PET-OMAD-S (machine-learned potential) predicts that the (100) surface plane of tetragonal Rh2Ti2La (space group I4/mmm) (8.5 Å thick) has a surface energy of 1.50 J/m².

rMS-RPBEl gives Vac_Mg^0 (next to 10 Mg and 2 Mn) in hexagonal GaMnMg14 (space group P-6m2) (relative to the pure elements, supercell of 48 atoms) (remark: doubtful: it includes the strain energy of another functional's geometry) a formation energy of 0.93 eV.

DD-r2SCANH predicts that P_S (next to 2 In and 1 Sc) in monoclinic InScS3 (space group Cc) (substituted fraction x = 1/18) (remark: doubtful) has a calculated widest gap near the Fermi level of 1.776 eV.

r2SCAN+SOC predicts that Nb_i^0 in rhombohedral Nb3C2 (space group R-3c) (carbon-rich, 40 atoms/cell) (remark: doubtful: it includes the strain energy of another functional's geometry) has a formation energy of 7.22 eV.

r2SCAN meta-GGA predicts that the (110) surface plane of tetragonal CoFe2 (space group I4/mmm) (7.9 Å thick) has a surface energy of 2.70 J/m².

HSE06 hybrid DFT predicts that triclinic VSc2MgO6 (space group P1) has a lattice constant a of 5.145 Å, a lattice constant b of 5.188 Å and a lattice constant c of 5.488 Å.

Experiment gives Mn3Ca2O8 (C2/m) a volume of 11.53 Å³/atom (diffraction). HSE06 hybrid DFT predicts that monoclinic Mn3Ca2O8 (space group C2/m) (remark: not the ground state) has a volume of 11.4 Å³ per atom.

DFT (PBEsol) predicts that Sn4PbGe3Se2Te6 (space group Pm) has a density of 6.655 g/cm³, a mean distance to the nearest neighbour of 2.924 Å, a lattice constant a of 7.463 Å, a lattice constant b of 4.288 Å, a lattice constant c of 14.44 Å and a β of the conventional cell of 99.97 °.

HSE06 hybrid DFT predicts that a neutral Br vacancy (site 2 of 3) in La4Br5Cl (space group C2/m) (30-atom cell) has a density of states within about 0.4 eV of the Fermi level of 0.360 states/eV per atom.

HSE06 hybrid DFT predicts that triclinic CdZnCu4Ge2S4Te4 (space group P1) has a calculated band gap of 0.98 eV.

r2SCAN meta-GGA predicts that a thin (100)-oriented layer of Rh8V (parent-cubic {110} orientation, thickness of about 8 Å, with replacement of the outermost rhodium by cobalt) (remark: doubtful) has a net magnetic moment of 0.84 μB per atom.

r2SCAN meta-GGA gives Va_V^0 in tetragonal Al2VNb (space group P4/mmm) (supercell of 32 atoms) a mean outward shift of the defect site's first shell of neighbours of 0.001 Å and a largest shift of a host atom of 0.013 Å.

TM predicts that the (010) surface plane of monoclinic TaBiO4 (space group Cm) (3.9 Å thick) has an ionization potential of 6.67 eV.

r2SCAN meta-GGA predicts that monoclinic Zn3Cd3S2TeSe3 (space group Pm) has a mean electron effective mass of 0.12 electron masses.

DFT (PBEsol) gives a neutral O vacancy (2-fold site) in CsVS2O8 (space group P-3) (36-atom cell) a net spin moment of the cell of 6 μB and a largest spin moment on one atom of 1.661 μB.

DFT (PBEsol) gives tetragonal AuAgRh2Ba4N2 (space group I4/mmm) a formation energy of -0.55 eV per atom.

r2SCAN meta-GGA predicts that Sn_Sb in tetragonal LaBaSb (space group I4/mmm) (substituted fraction x = 1/10) has a density of states within about 0.4 eV of the Fermi level of 1.000 states/eV per atom.

DFT (PBEsol) predicts that Sb_Ge (site 1 of 2) in tetragonal Y8Ge5Te (space group I-4) (substituted fraction x = 1/10) has a density of states within about 0.4 eV of the Fermi level of 0.702 states/eV per atom.

r2SCAN meta-GGA gives Bi_Mn in orthorhombic HfMnMgSe4 (space group Imma) (substituted fraction x = 1/4) (remark: doubtful: the moment doesn't fit the electron count, so bands are partly filled on this k-mesh) a net spin moment of the cell of 5.16 μB and a largest spin moment on one atom of 4.515 μB.

r2SCAN meta-GGA predicts that Si substituting for Al in HfTiPd4Al2 (space group P-6m2) (1 in 8) has a substitution energy of 0.16 eV.

In the lab, undoped K2Sn2S5 (monoclinic, C2/c) shows a band gap of 2.36 eV. HSE06 hybrid DFT gives Cl substituting for S (site 1 of 3) in K2Sn2S5 (space group C2/c) (1 in 20) a calculated widest gap near the Fermi level of 1.399 eV, a calculated gap between filled and empty levels of 0.341 eV, a net spin moment of the cell of 1 μB and a largest spin moment on one atom of 0.113 μB.

r2SCAN meta-GGA predicts that Fe_Al (site 3 of 3) in monoclinic Al3In3P5Sb (space group Pm) (substituted fraction x = 1/6) has a lattice constant a of 5.847 Å, a lattice constant b of 4.003 Å, a lattice constant c of 12.33 Å, a mean distance from the doped site to its 4 nearest neighbours of 2.381 Å and a change in volume per atom of -0.600 %.

DFT (PBEsol) gives Al5Ge (space group Cmmm) a density of states within about 0.4 eV of the Fermi level of 0.409 states/eV per atom.

HSE06 hybrid DFT gives Fe_Co in tetragonal CoRhTa4 (space group P4/mcc) (substituted fraction x = 1/4) a density of states within about 0.4 eV of the Fermi level of 0.627 states/eV per atom.

HSE06 hybrid DFT predicts that Va_Zn^0 in tetragonal ZnCo2V2 (space group P4/mbm) (supercell of 30 atoms) has a density of states within about 0.4 eV of the Fermi level of 0.450 states/eV per atom.

DFT-LDA gives the (10-11) surface plane of hcp Ru (space group P63/mmc) (4.1 Å thick) (remark: doubtful: it includes the strain energy of another functional's geometry) a surface energy of 3.30 J/m².

HSE06 hybrid DFT predicts that Ni substituting for Li in CsLi2BiBr6 (space group R-3) (1 in 6) has a calculated gap between filled and empty levels of 1.415 eV, a net spin moment of the cell of 1 μB and a largest spin moment on one atom of 0.959 μB.

r2SCAN meta-GGA predicts that Sn_In in NaCl-type InTe (substituted fraction x = 1/16) has a lattice constant a of 6.238 Å, a mean distance from the doped site to its 6 nearest neighbours of 3.138 Å and a change in volume per atom of 0.494 %.

r2SCAN meta-GGA predicts that the (001) surface of IrIn2O6 (space group Pnnm) (17.4 Å film) has a density of states within about 0.2 eV of the Fermi level of 0.529 states/eV per atom.

SCAN gives tetragonal Ga2SrS4 (space group I422) a mean electron effective mass of 0.43 electron masses.

DFT (PBEsol) predicts that Vac_W^0 (site 2 of 2) in orthorhombic W2NbTiN4 (space group Amm2) (supercell of 24 atoms) has a density of states within about 0.4 eV of the Fermi level of 0.238 states/eV per atom.

r2SCAN+rVV10 gives the (100) surface plane of orthorhombic RuB2 (space group Pmmn) (4.3 Å thick) a work function of 4.96 eV.